{"compound": "CdZn3S2Se2", "space_group": "R3m", "method": "Stillinger-Weber (force field)", "lowest zone-centre optic mode frequency (negative when imaginary) [1/cm]": 55.31}
{"compound": "ordered GaP0.5As0.5", "space_group": "Cm, no. 8", "system": "uniaxially strained by -1.5% along [100]", "method": "PBEsol", "atomic volume [Å³/atom]": 21.2}
{"compound": "Pb2FeH6", "space_group": "Fm-3m, no. 225", "method": "MACE-MPA-0 (machine-learned potential)", "atomic volume [Å³/atom]": 10.9}
{"compound": "MgPbO2", "space_group": "P4mm, no. 99", "system": "at the lattice parameters of MgSnO2", "method": "rev-vdW-DF2", "CBM effective mass [mₑ]": 0.37}
{"compound": "VNbSe4", "space_group": "P2_1/c, no. 14", "system": "(001)-layered antiferromagnetic order", "method": "HSEsol", "largest local spin magnetic moment μ_spin [μ_B]": 1.635}
{"compound": "Ag2CuSn", "space_group": "Pm", "method": "PBE", "min. Ag–1NN distance [Å]": 2.831, "longest Ag bond length in the first coordination shell [Å]": 3.180}
{"compound": "KNa3In2Al2", "space_group": "P-4m2, no. 115", "system": "uniaxially strained by +0.5% along [110]", "method": "PBE+D3", "DOS near EF (about ±0.2 eV) [states/eV per atom]": 0.199}
{"compound": "LaAg2", "space_group": "Imma, no. 74", "system": "+3% biaxial strain parallel to (010), zero out-of-plane strain", "method": "PBEsol", "nearest-neighbor distance averaged over all atoms [Å]": 2.984, "min. La–1NN distance [Å]": 3.274, "longest La bond length in the first coordination shell [Å]": 3.620}
{"compound": "Pb2ZrSnO6", "space_group": "R3m, no. 160", "system": "-0.8% equibiaxial strain in (0001)", "method": "LDA", "CBM effective mass [mₑ]": 0.34}
{"compound": "alpha-LiAlO2", "method": "PBEsol", "CBM effective mass [mₑ]": 0.52}
{"compound": "ZnSnO3", "space_group": "R3c, no. 161", "system": "-3.6% equibiaxial strain in (0001)", "method": "rev-vdW-DF2", "hole effective mass (harmonic mean over directions) [mₑ]": 1.729, "strain energy per atom [meV/atom]": 29.96, "average in-plane stress (σxx + σyy)/2 (tensile > 0) [GPa]": -12.52}
{"compound": "AgBiO2", "space_group": "C2/c, no. 15", "method": "MACE-MPA-0 (machine-learned potential)", "ΔHf [eV per atom]": -0.87}
{"compound": "hexagonal WN", "space_group": "P-6m2, no. 187", "system": "+1.6% equibiaxial strain in (0001)", "expt.": "unstrained WN (P-6m2): volume = 10.23 Å³/atom (diffraction)", "method": "PBE", "atomic volume [Å³/atom]": 10.6}
{"compound": "rock-salt ZrN", "space_group": "Fm-3m", "system": "+4.5% biaxial strain in the (110) plane", "expt.": "unstrained ZrN (Fm-3m): volume = 11.99 Å³/atom (diffraction)", "method": "RPBE", "atomic volume [Å³/atom]": 13.1}
{"compound": "KCaF3", "space_group": "Pm-3m", "method": "LDA", "G_VRH [GPa]": 28.77, "Young's modulus (Voigt–Reuss–Hill average) [GPa]": 74.90, "elastic stiffness constant C11 [GPa]": 146.8, "elastic stiffness constant C12 [GPa]": 21.11, "elastic stiffness constant C44 [GPa]": 16.01}
{"compound": "Mn2NiAg", "space_group": "P4/mmm, no. 123", "method": "PET-OMat-S (machine-learned potential)", "atomic volume [Å³/atom]": 14.3}
{"compound": "LaYCu2Sb4", "space_group": "P4mm", "system": "-1.2% biaxial strain in the (110) plane", "method": "SevenNet-l3i5 (machine-learned potential)", "atomic volume [Å³/atom]": 23.8}
{"compound": "ordered ZnSe0.5Te0.5", "space_group": "P3m1, no. 156", "method": "r²SCAN+rVV10", "hole effective mass (harmonic mean over directions) [mₑ]": 0.275, "G_VRH [GPa]": 26.34, "Young's modulus (Voigt–Reuss–Hill average) [GPa]": 68.68, "elastic stiffness constant C11 [GPa]": 95.33, "elastic stiffness constant C12 [GPa]": 43.49}
{"compound": "Sr3ZrTi2O9", "space_group": "Cmmm, no. 65", "system": "-1.5% equibiaxial strain in (001)", "method": "r2SCAN", "atomic volume [Å³/atom]": 12.5}
{"compound": "ZrGa2-type TiAl2", "system": "-1.2% equibiaxial strain in (001)", "method": "r2SCAN", "DOS near EF (about ±0.2 eV) [states/eV per atom]": 0.381, "strain energy per atom [meV/atom]": 3.437, "average in-plane stress (σxx + σyy)/2 (tensile > 0) [GPa]": -2.968}
{"compound": "ZrCd2", "space_group": "I4/mmm, no. 139", "system": "-1.5% equibiaxial strain in (001)", "method": "PBE", "atomic volume [Å³/atom]": 21.6}
{"compound": "cubic LaAlO3", "space_group": "Pm-3m", "system": "-2% uniaxial strain along [001]", "method": "MS2", "strain energy per atom [meV/atom]": 4.313, "uniaxial normal stress (compression negative) [GPa]": -6.290}
{"compound": "CdZn2SeTe2", "space_group": "Cm, no. 8", "method": "PBEsol", "atomic volume [Å³/atom]": 27.8}
{"compound": "Ba3Si2", "space_group": "P4_32_12, no. 96", "method": "LDA", "remark": "doubtful", "CBM effective mass [mₑ]": 0.90}